{"formula": "GeSi2O6", "sg": "C2", "xc": "MACE-MPA-0 (machine-learned potential)", "heat of formation [eV atom⁻¹]": -2.57}
{"formula": "Pb2Na2K2P3N", "sg": "Fmm2", "xc": "DFT (PBE)", "heat of formation [eV atom⁻¹]": 0.09}
{"formula": "In2GaAsSb2", "sg": "P3m1", "xc": "DFT (PBEsol)", "remark": "doubtful: it includes the strain energy of another functional's geometry", "heat of formation [eV atom⁻¹]": -0.10}
{"formula": "GeBi2Se2Te2", "sg": "R-3m", "xc": "r2SCAN meta-GGA", "remark": "doubtful: it includes the strain energy of another functional's geometry", "heat of formation [eV atom⁻¹]": -0.01}
{"formula": "Li2O", "sg": "Fm-3m", "xc": "r2SCAN meta-GGA", "remark": "doubtful: it includes the strain energy of another functional's geometry", "heat of formation [eV atom⁻¹]": -1.94, "experiment": "formation enthalpy = -599.1 kJ/mol (anti-CaF2 type)"}
{"formula": "ordered W0.5Mo0.5O3", "sg": "Pm", "xc": "r2SCAN meta-GGA", "remark": "doubtful: it includes the strain energy of another functional's geometry", "heat of formation [eV atom⁻¹]": -2.12}
{"formula": "1T-TiSe2", "xc": "DFT (PBEsol)", "remark": "doubtful: it includes the strain energy of another functional's geometry", "heat of formation [eV atom⁻¹]": -1.13}
{"formula": "ordered Zr0.75Ti0.25", "sg": "Imm2", "xc": "DFT (PBE)", "heat of formation [eV atom⁻¹]": 0.04}
{"formula": "ZnCd4MgS6", "sg": "Pm", "xc": "revTPSS", "remark": "doubtful: it includes the strain energy of another functional's geometry", "heat of formation [eV atom⁻¹]": -0.72}
{"formula": "InGaO3", "sg": "Pna21", "xc": "PBE+D3(BJ)", "remark": "doubtful: it includes the strain energy of another functional's geometry", "heat of formation [eV atom⁻¹]": -1.73}
{"formula": "ordered Ta0.5Nb0.5", "sg": "P4/nmm", "xc": "DFT (PBE)", "heat of formation [eV atom⁻¹]": 0.00}
{"formula": "BiSb3Se3Te3", "sg": "Pm", "case": "two-dimensional structure, 1L nanosheet", "xc": "PBE+D3(BJ)", "heat of formation [eV atom⁻¹]": -0.13}
{"formula": "HfSc2BaO6", "sg": "Pmc2_1", "xc": "DFT (PBE)", "remark": "doubtful: it includes the strain energy of another functional's geometry", "heat of formation [eV atom⁻¹]": -3.28}
{"formula": "Ni3IrGeSi3", "sg": "Pm", "xc": "SevenNet-0 (machine-learned potential)", "remark": "doubtful: it relaxed to a cell whose proportions differ from the given one's by over 8%", "heat of formation [eV atom⁻¹]": -0.51}
{"formula": "MnFe", "sg": "P4/mmm", "xc": "SevenNet-0 (machine-learned potential)", "heat of formation [eV atom⁻¹]": 0.03}
{"formula": "Sn3GeF8", "sg": "C2", "xc": "DFT (PBE)", "heat of formation [eV atom⁻¹]": -2.22}
{"formula": "Na2TeO3", "sg": "P-3", "xc": "DFT (PBEsol)", "heat of formation [eV atom⁻¹]": -1.50, "experiment": "Na2TeO3 (P21/c): formation enthalpy = -1.733 eV/atom"}
{"formula": "ordered Al0.5Ga0.5As", "sg": "Cm", "xc": "PET-MAD-S 1.6 (machine-learned potential)", "heat of formation [eV atom⁻¹]": -0.53}
{"formula": "IrCoCdSi", "sg": "P4mm", "xc": "DFT (PBEsol)", "heat of formation [eV atom⁻¹]": -0.33}
{"formula": "CdO", "sg": "Fm-3m", "xc": "DFT (PBE)", "heat of formation [eV atom⁻¹]": -1.02, "experiment": "formation enthalpy = -61.7 kcal/mol (monteponite, 298 K)"}
{"formula": "NbSTe", "sg": "R3m", "xc": "optB86b-vdW", "remark": "doubtful: it includes the strain energy of another functional's geometry", "heat of formation [eV atom⁻¹]": -0.81}
{"formula": "AlMoB MAB phase", "xc": "PET-OMAD-S (machine-learned potential)", "heat of formation [eV atom⁻¹]": -0.48, "experiment": "formation enthalpy = -132 kJ/mol (layered orthorhombic AlMoB, ceramic, 298 K, thermal analysis and calorimetry with literature data for MoB and Al)"}
{"formula": "CoRh", "sg": "P-6m2", "xc": "r2SCAN meta-GGA", "remark": "doubtful: it includes the strain energy of another functional's geometry", "heat of formation [eV atom⁻¹]": 0.01}
{"formula": "ordered ZnS0.5Se0.5", "sg": "P3m1", "xc": "DFT-LDA", "remark": "doubtful: it includes the strain energy of another functional's geometry", "heat of formation [eV atom⁻¹]": -0.77}
{"formula": "In6Al2P6SbAs", "sg": "Cm", "xc": "PET-MAD-S 1.6 (machine-learned potential)", "heat of formation [eV atom⁻¹]": -0.40}
{"formula": "Pb2SnHfBa4O12", "sg": "I4/mmm", "xc": "DFT-LDA", "remark": "doubtful: it includes the strain energy of another functional's geometry", "heat of formation [eV atom⁻¹]": -2.58}
{"formula": "W3Mo", "sg": "Cmmm", "xc": "r2SCAN meta-GGA", "heat of formation [eV atom⁻¹]": 0.01}
{"formula": "ZnCdSiO4", "sg": "I2_12_12_1", "xc": "DFT-LDA", "remark": "doubtful: it includes the strain energy of another functional's geometry", "heat of formation [eV atom⁻¹]": -2.21}
{"formula": "Ge4SOSeTe", "sg": "Pm", "xc": "DFT-LDA", "remark": "doubtful: it includes the strain energy of another functional's geometry", "heat of formation [eV atom⁻¹]": -0.35}
{"formula": "Ni2SSe", "sg": "P4mm", "case": "sheet, 1 layer", "xc": "rev-vdW-DF2", "heat of formation [eV atom⁻¹]": -0.19}
{"formula": "PdNi3Si4", "sg": "Pm", "xc": "MACE-MPA-0 (machine-learned potential)", "heat of formation [eV atom⁻¹]": -0.50}
{"formula": "AlGa2N2P", "sg": "Cm", "xc": "DFT (PBEsol)", "heat of formation [eV atom⁻¹]": -0.48}